## TiHfPb₂O₆ (#25)
WC results
remark: doubtful
harmonic mean of the directional hole effective masses: 0.499 m_0

## ZnSiN2 (P3m1)
revPBE+D3(BJ) results
remark: without LO-TO splitting
highest-frequency Γ mode without LO–TO splitting: 1029 1/cm

## Ga3PAsSb (P3m1)
DFT-PBE results
volume per atom: 25.0 A^3/atom

## AlGa₂ScS₆ (#146)
DFT-PBEsol results
volume per atom: 18.4 A^3/atom

## D019 SnV₃
DFT-PBEsol results
density of states within about 0.2 eV of the Fermi energy: 1.346 states/eV per atom

## CrAgSeTe (#160), at 4 GPa
DFT (LDA) results
density of states within about 0.2 eV of the Fermi energy: 0.451 states/eV per atom
Fermi velocity averaged over the Fermi surface: 3.045 10⁵ m/s
spin polarization around the Fermi energy: 46.49 %
highest spin magnetic moment among all atomic sites: 2.643 μ_B

## TaWS4, sheet, +2.25% uniaxial strain in its plane, at right angles to a shortest lattice vector, other dimensions held
DFT-PBEsol results
density of states within about 0.2 eV of the Fermi energy: 0.396 states/eV per atom
energy relative to the unstrained structure: 5.896 meV atom⁻¹
uniaxial stress as force per unit width (positive for tension): 2.905 N/m

## Co₂LiNaO₄ (#25)
DFT-PBEsol results
formation energy: -1.36 eV/atom

## WCu (P4/nmm)
DFT-r2SCAN results
density of states within about 0.2 eV of the Fermi energy: 0.497 states/eV per atom
Fermi velocity averaged over the Fermi surface: 4.456 10⁵ m/s

## AgW₃ (#65), at 4.5 GPa
PBE+rVV10L results
density of states within about 0.2 eV of the Fermi energy: 0.612 states/eV per atom
Fermi velocity averaged over the Fermi surface: 5.355 10⁵ m/s

## TaBiPb₂O₆ (#38)
DFT-PBEsol results
volume per atom: 16.6 A^3/atom

## orthorhombic NiMnSi
MACE-MPA-0 (machine-learned potential) results
formation energy: -0.52 eV/atom

## LaScSi2O7 (C2), at 12 GPa
DFT-PBEsol results
cell length a: 6.807 Å
cell length b: 8.189 Å
lattice parameter c: 4.606 Å
crystal density: 4.601 g/cm³
mean nearest-neighbour (NN) spacing: 1.714 Å
minimum first-shell distance around La: 2.311 Å

## TiF₂Cl₂ (#65), +1% biaxial strain in the (010) plane, other dimensions held
DFT (LDA) results
calculated E_g (direct): 1.152 eV

## ZrHf₃Se₈ (#12)
DFT-PBE results
remark: doubtful: it includes the strain energy of another functional's geometry
formation energy: -1.17 eV/atom

## Co₂Al₂WTi (#44)
PET-OMat-S (machine-learned potential) results
volume per atom: 13.3 A^3/atom

## Ti₂NiRu (#123), on the lattice of RuNiAl2
DFT-PBE results
density of states within about 0.2 eV of the Fermi energy: 0.961 states/eV per atom
Fermi velocity averaged over the Fermi surface: 3.068 10⁵ m/s

## RuZrSr₂O₆ (#87), -2% biaxial strain in the (001) plane
MACE-MPA-0 (machine-learned potential) results
volume per atom: 13.1 A^3/atom

## Ti₃HfO₈ (#21)
GFN1-xTB (tight binding) results
remark: doubtful
harmonic mean of the directional hole effective masses: 3.727 m_0

## AlGa₂As₂Sb (#156)
DFT-PBEsol results
bulk elastic modulus: 63 GPa

## KCsGe₂Br₆ (#6)
r2SCAN+D3(BJ) results
remark: doubtful
harmonic mean of the directional hole effective masses: 2.579 m_0

## Mo₃Ti₂NbN₆ (#156), at 7.5 GPa
DFT (LDA) results
density of states within about 0.4 eV of the Fermi energy: 0.518 states/eV per atom

## WZn₃N₄ (#4)
MACE-MPA-0 (machine-learned potential) results
isotropic shear modulus μ (Hill approximation): 38.30 GPa
Hill-averaged Young's modulus: 101.4 GPa
highest Gamma-point phonon wavenumber of the calculated cell: 831.9 1/cm
energy relative to the ordered Pmn21 structure: 135.9 meV atom⁻¹
Poisson's ratio (Hill): 0.324
longitudinal wave velocity of the polycrystalline aggregate: 4.588 km s⁻¹

## AgW (#65)
PET-OMat-S (machine-learned potential) results
remark: doubtful: it relaxed to a cell whose proportions differ from the given one's by over 8%
formation energy: 0.65 eV/atom

## AlInZn₃O₆ (#160), +2% uniaxial strain along [0001]
DFT-PBEsol results
cell length a: 3.230 Å
lattice parameter c: 42.11 Å
crystal density: 5.682 g/cm³
mean nearest-neighbour (NN) spacing: 1.963 Å
minimum first-shell distance around Zn: 1.972 Å
distance from zinc to the furthest atom in its first coordination sphere: 1.984 Å

## Al₂NiRu (#4)
SevenNet-l3i5 (machine-learned potential) results
isotropic shear modulus μ (Hill approximation): 50.26 GPa
Hill-averaged Young's modulus: 136.6 GPa

## ScCl3, sheet, on the lattice of FeCl3
LDA+U results
harmonic mean of the directional hole effective masses: 0.606 m_0

## tetragonal tungsten trioxide (#130)
DFT-PBEsol results
volume per atom: 13.6 A^3/atom
expt.: volume 13.74 Å³/atom (diffraction)

## tin diselenide, nanosheet, +1.5% biaxial strain in its plane
DFT-PBEsol results
m_e*: 0.32 m_0

## lithium metaborate (#14)
DFT-PBEsol results
remark: doubtful
harmonic mean of the directional hole effective masses: 2.141 m_0

## InBPAs (#115)
DFT-PBE results
crystal density: 4.959 g/cm³
mean nearest-neighbour (NN) spacing: 2.273 Å
cell length a: 3.698 Å
lattice parameter c: 11.34 Å
average of the 4 shortest interatomic distances from the B site: 2.145 Å

## iron thiogallate (#111)
PET-OMat-S (machine-learned potential) results
remark: not the ground state; without LO-TO splitting
highest-frequency Γ mode without LO–TO splitting: 324 1/cm